First-principles data

| compound | space group | case | functional | remark | result | measured |
|---|---|---|---|---|---|---|
| CaBi4Si3O13 | P63 | (0001) surface | r²SCAN | may be polar | surface formation energy 0.95 J/m^2 | - |
| Li2Nd2Ge3 | Cmcm | (0 0 1) surface plane | r²SCAN | - | E_vac − EF 3.61 eV | - |
| AlRhBr2Cl4 | C2/c | start: r²SCAN | G₀W₀@r²SCAN | - | min. Eg^dir (G0W0, r2SCAN start) 3.58 eV; r2SCAN-based G0W0 direct–fundamental gap difference 0.02 eV | - |
| CuHgZnAlTe4 | Pc | - | r²SCAN+rVV10 | - | bulk modulus B0 52 GPa | - |
| Fe6Ga2B | P-62m | - | r²SCAN | - | maximum local moment m_max 2.70 Bohr magnetons; magnetization 1.68 T; magnitude of the spin polarization at the Fermi level 71 %; energy change from FM to the most stable non-FM ordering 42 meV per magnetic atom | - |
| GaSbSiSe2 | P63mc | - | r²SCAN+rVV10 | - | bulk modulus B0 37 GPa | - |
| SnNbO4 | Cm | - | r²SCAN | - | ρ 5.76 g/cm^3; formation energy ΔEcp relative to the most competing phases 103 meV atom⁻¹; cohesion energy 5.81 eV/atom | - |
| Sc2MgN | P63/mmc | (10-12) surface | r²SCAN | - | E_vac − EF 3.38 eV | - |
| Rb2TiO3 | Cmce | - | r²SCAN | - | shear modulus 17 GPa; E-modulus 43 GPa | - |
| Ti6IrSnO | Pmn21 | - | GGA-PBEsol | - | total magnetic moment per atom 0.00 μB/atom | - |
| Sr3La5Mn4Ta4O24 | P1 | (0 1 1) surface plane | r²SCAN | - | surface formation energy 1.06 J/m^2 | - |
| TiTa3Si2 | F222 | (012) surface | r²SCAN | - | E_vac − EF 4.15 eV | - |
| NiTi13Ge2O32 | Immm | - | r²SCAN+U | - | shear modulus 120 GPa; E-modulus 308 GPa | - |
| Co16MoO6(TeO4)(TeO6)3(TeO3)3 | P1 | - | r²SCAN+U+rVV10 | - | bulk modulus B0 64 GPa | - |
| Hg4Ti6Ta4O25 | P2 | (0 1 0) surface plane | r²SCAN+U | - | surface formation energy 0.67 J/m^2 | - |
| Hf4AgHg2N2 | P2/m | - | r²SCAN | - | shear modulus 68 GPa; E-modulus 176 GPa | - |
| NiAu31Tl15PbSb4P28 | Pm | - | LDA | - | total magnetic moment per atom 0.00 μB/atom | - |
| CsLa12Zn6Ge5AsO13 | P2/m | - | r²SCAN | - | elongation ratio of the Wulff shape 1.02; flatness of the crystal's equilibrium form 2.48; Wulff area fraction of the main facet family 57 %; mean surface energy of the equilibrium morphology 0.56 J/m^2; formation energy E_f of 5 nm NPs -2.263 eV/atom; sphericity (Wulff construction) 0.76 | - |
| WO3 | R3c | - | HSE06 | - | calculated minimum direct band gap 3.54 eV | WO3 (P21/c): smallest direct gap 3.5 eV (direct optical gap, photoelectrochemical) |
| Ba2N | P63mc | - | optB86b-vdW | - | mean atomic volume 33.8 Å³ per atom | Ba2N (R-3m): volume 35.03 Å³/atom (293 K, diffraction) |
| Cs2Sc3O2N2 | P21/m | element: Cs | r²SCAN, with a core hole | - | site-averaged cesium 3d5/2 XPS binding energy calculated with a core hole 726.10 eV | - |
| černýite (Cu2CdSnS4) | - | - | r²SCAN+rVV10 | - | ΔHf -0.53 eV/atom | - |
| LiMg2Ni | Fm-3m | - | r²SCAN | - | total magnetic moment per atom 0.00 μB/atom | - |
| Cs2CuInBi2 | Ibam | - | GGA-PBEsol | - | ρ 6.69 g/cm^3; formation energy ΔEcp relative to the most competing phases 122 meV atom⁻¹; electronic density of states at the Fermi level N(EF) 0.21 per eV per atom | - |
| K2Ca3Pt9P7 | P-6 | (21-31) surface plane | r²SCAN+rVV10 | - | surface formation energy 0.86 J/m^2 | - |
| PbBi3Te6 | R-3m | - | r²SCAN+rVV10 | - | bulk modulus B0 33 GPa | - |
| Cs4Zn3As2S2 | Cccm | (1 0 0) surface plane | HSE06, as a correction to r²SCAN+rVV10 | - | ionization energy I from DFT-HSE06 1.90 eV; depth of the HSE06 conduction band edge below the vacuum level at the most stable surface -0.46 eV | - |
| B2 TiCo | Pm-3m | no spin | r²SCAN | - | ρ 6.90 g/cm^3; cohesion energy 4.95 eV/atom; electronic density of states at the Fermi level N(EF) 1.413 per eV per atom | - |
| Hf3C | R-3m | (10-17) surface plane | r²SCAN | - | surface formation energy 1.95 J/m^2 | - |
| KMnSe2 | I-4m2 | - | r²SCAN | - | maximum local moment m_max 3.93 Bohr magnetons; magnetization 0.44 T; magnitude of the spin polarization at the Fermi level 100 %; energy change from FM to the most stable non-FM ordering 34 meV per magnetic atom | - |
| ThCu2Si2 | I4/mmm | (1 1 2) surface plane | r²SCAN | - | surface formation energy 1.50 J/m^2 | - |
| HfTa3 | Fm-3m | - | r²SCAN+rVV10 | - | total magnetic moment per atom 0.00 μB/atom | - |